Computed values

According to PBEsol+U, FePI (space group Pmn2₁) (under uniaxial strain of +2% in the [010] direction) has a calculated smallest direct gap of 0.916 eV.
According to PBEsol, Ta₃VSe₁₆I₂ (space group F222) has a calculated smallest direct gap of 0.267 eV.
According to WC, Hf₅SiN₈ (space group F-43m) has a calculated smallest direct gap of 1.051 eV.
At the vdW-DF2 level, K₂LuAgI₆ (space group Fm-3m) shows a calculated smallest direct gap of 2.357 eV.
At the HSE06@PBE level, bismuthinite (Bi₂S₃) (space group Pnma) shows a calculated smallest direct gap of 1.838 eV. In experiments on Bi2S3 (Pnma), the smallest direct gap is 1.7 eV (electrodeposited film).
According to WC, ZnCdGa₄O₈ (space group F-43m) has a calculated smallest direct gap of 1.988 eV.
According to GW (G₀W₀@PBE), Hf₃ZrO₈ (space group P-4m2) has a calculated smallest direct gap of 6.013 eV.
At the PBE0@PBE level, Y₃GaO₆ (space group Cmc2₁) (under uniaxial strain of -0.5% in the [001] direction) shows a calculated smallest direct gap of 6.365 eV. Experiment gives unstrained Y3GaO6 (Cmc21) a band gap of 5.49 eV (powder, UV-visible absorption).